DFT results

| Formula | Space group | System | Functional | Remark | Result | experimental value |
|---|---|---|---|---|---|---|
| CdPt3O6 | Cmmm | - | r²SCAN | - | volume 12 Å³ per atom | - |
| In2SrF4 | I4/mmm | - | vdW-DF2 | doubtful | mean electron effective mass 0.69 electron masses | - |
| SnHfO3 | R3m | - | r2SCAN-L | - | mean electron effective mass 0.41 electron masses | - |
| α-NiS | P63/mmc | - | LAK | - | theoretical band gap 0.0 eV | band gap 0.15 eV (hexagonal NiAs-type, low-temperature phase, single crystal, optical reflectivity) |
| MgHf2Rh | P4mm | at 6 GPa | GGA-PBEsol | - | density of states within about 0.2 eV of the Fermi level 0.421 states/eV per atom; mean Fermi velocity 4.361 10⁵ m/s | - |
| L12 Fe3Pt | - | +2.4% biaxial strain in the (110) plane, other dimensions held | r2SCAN+rVV10 | - | density of states within about 0.2 eV of the Fermi level 0.863 states/eV per atom; mean Fermi velocity 3.026 10⁵ m/s; spin polarisation near the Fermi level -78.27 %; largest spin moment on one atom 3.160 μB; energy relative to the unstrained cell 14.45 meV/atom; mean in-plane stress, positive in tension 7.140 GPa | unstrained Fe3Pt (Cu3Au type, Pm-3m): ordered moment 2.7 μB (for Fe, 4.2 K, atomically ordered) |
| BaBi2Al2O7 | R32 | +0.75% biaxial strain in the (0001) plane | HSE | without LO-TO splitting | highest zone-center phonon frequency 941 cm⁻¹ | - |
| GeSi4C5 | Imm2 | - | r²SCAN | - | theoretical smallest direct gap 1.705 eV | - |
| Sr2Au | Cmce | - | GGA-PBEsol | - | density of states within about 0.2 eV of the Fermi level 0.793 states/eV per atom | - |
| Cs3P | P6/mmm | - | DFT-LDA | - | formation energy -0.2 eV per atom | - |
| Sc3Pd2Ni | P4/mmm | - | HSE | - | formation energy -0.9 eV per atom | - |
| InGaAlAs3 | Pmm2 | - | GGA-PBEsol | - | lowest optical phonon at the zone centre (negative if imaginary) 44.47 cm⁻¹; mean lattice thermal conductivity at 300 K 15.56 W/(m K); mean lattice thermal conductivity at 300 K with a single isotope of each element 15.62 W/(m K) | - |
| SnFe3Ge2 | P6/mmm | -1.5% uniaxial strain along [11-20] | GGA-PBEsol | - | net magnetic moment 0.6 μB per atom | - |
| Ni2ZnSb | Fm-3m | - | BEEF-vdW | - | lowest optical phonon at the zone centre (negative if imaginary) 113.2 cm⁻¹ | - |
| Fe4ZrSi3 | P4/mmm | - | r2SCAN-L | - | density of states within about 0.2 eV of the Fermi level 0.374 states/eV per atom | - |
| Cd4SnSiO8 | I-4 | on the lattice of Zn4SnSiO8 | GGA-PBEsol | doubtful | mean electronic relative permittivity 4.591; long-wavelength refractive index (mean over directions) 2.143 | - |
| BaSrZn3O5 | Amm2 | - | r²SCAN | without LO-TO splitting | highest zone-center phonon frequency 623 cm⁻¹ | - |
| FeCu2Sn4 | I4/mmm | - | PBEsol+SOC | - | density of states within about 0.2 eV of the Fermi level 0.480 states/eV per atom | - |
| YHfN2 | R-3m | - | r²SCAN | - | resistivity at 300 K 12 μΩ cm | - |
| Y2CuAl | Fm-3m | - | WC | - | formation energy -0.3 eV per atom | - |
| SrHOBr | P63mc | - | GGA-PBEsol | - | bulk modulus 37 GPa | - |
| PdBaAs | P-6m2 | - | GGA-PBEsol | - | volume 25 Å³ per atom | - |
| CaSn2 | Fd-3m | - | r²SCAN | - | volume 29 Å³ per atom | - |
| Na4BrF3 | Pm-3m | - | SCAN+rVV10 | - | theoretical band gap 5.9 eV | - |
| KRb2BiF6 | R3 | - | DFT-LDA | - | formation energy -2.8 eV per atom | - |
| cadmium(II) selenide | Fm-3m | at 0.5 GPa | HSE | doubtful | theoretical band gap 0.4 eV | CdSe (phase not stated) at ambient pressure: band gap 1.7 eV (bulk macrocrystals) |
| Sr2MgAu | R3m | - | HSE | - | density of states within about 0.2 eV of the Fermi level 0.593 states/eV per atom; mean Fermi velocity 5.668 10⁵ m/s | - |
| SbN2Se2 | C2/m | - | HSE12s | - | density of states within about 0.4 eV of the Fermi level 0.294 states/eV per atom | - |
| zinc carbodiimide | I-4m2 | - | PET-OMat-S (machine-learned potential) | - | lowest optical phonon at the zone centre (negative if imaginary) 188.1 cm⁻¹ | - |
| In2Al3PAs4 | I-4m2 | - | DFT-LDA | - | transverse speed of sound in a polycrystal 2.864 km/s; elastic Debye temperature 330.4 K | - |
| BeMgCd2Se4 | P-42m | - | r2SCAN-L | - | volume 25 Å³ per atom | - |
| Ag2CuSnS4 | Fmm2 | - | HSEsol | - | volume 21 Å³ per atom | - |